First-principles data

Task: estimate the r²SCAN+rVV10 result for orthorhombic tin monoselenide in Pnma (+2.4% shear strain between [100] and [010]).
Answer: electron effective mass 0.20 electron masses

Q: What does HSE06+D3 give for C10H16N2O2 in P-1 (at 1 GPa)?
A: The volume is 8 Å³ per atom.
As measured, C10H16N2O2 (P-1) at ambient pressure has a volume of 8.25 Å³/atom (150 K, diffraction).

Q: What does LDA give for KTlCdSnS4 in I222?
A: The electron effective mass is 0.59 electron masses.

Q: What does r²SCAN give for Hf8Ru3Pt in P4/mmm?
A: The density is 14.29 g/cm³, the mean distance to the nearest neighbour is 2.815 Å, the lattice constant a is 3.263 Å, the lattice constant c is 21.02 Å and the mean distance from the Pt site to its 8 nearest neighbours is 2.849 Å.

Q: What does HSE06 give for SnBi2ZrO6 in R3 (+1.5% shear strain between [0001] and [1-100])?
A: The calculated band gap is 2.6 eV.

Q: What does HSE06 give for Pt5AlGe in P4/mmm?
A: The bulk modulus is 225 GPa.

Task: estimate the r²SCAN+D3(BJ) result for C14N2H6SeS in P1.
Answer: volume 11 Å³ per atom

Task: estimate the r²SCAN+D3(BJ) result for SnCdO2 in P21/m (remark: doubtful: it includes the strain energy of another functional's geometry).
Answer: formation energy -1.3 eV per atom

Task: estimate the PBEsol result for FeCo6Ga3 in P21/m.
Answer: lattice constant a 6.920 Å, lattice constant b 3.985 Å, lattice constant c 8.470 Å, density 9.154 g/cm³, mean distance to the nearest neighbour 2.414 Å and β of the conventional cell 106.1 °

Task: estimate the PBEsol result for CaCuAuSn2 in P-1.
Answer: density of states within about 0.4 eV of the Fermi level 0.384 states/eV per atom and energy relative to the P2/c order -2.528 meV/atom

Q: What does r²SCAN+D3(BJ) give for C5H13N3O3 in P-1 (+2% biaxial strain in the (001) plane)?
A: The longest distance from C to its first shell of neighbours is 1.317 Å and the strain normal to the (001) plane is -1.321 %.

Task: estimate the PBEsol+DMFT result for FeV2TeS5 in Cm (on the lattice of FeNb2TeS5).
Answer: largest lasting moment of a d shell in the paramagnet 2.194 μB and largest instantaneous moment of a d shell 2.476 μB

Q: What does PBEsol+SOC give for BeMnS2 in I-42d?
A: The magnetic moment is 0.0 μB per atom.

Task: estimate the sX-LDA result for CdZn2HgSe4 in I-4.
Answer: calculated band gap 1.2 eV

Task: estimate the vdW-DF result for AgAl7 in Fm-3m.
Answer: density of states within about 0.2 eV of the Fermi level 0.325 states/eV per atom

Q: What does r²SCAN give for Sr2CaAsPO8 in R3m?
A: The median energy of the optical transitions is 11.61 eV.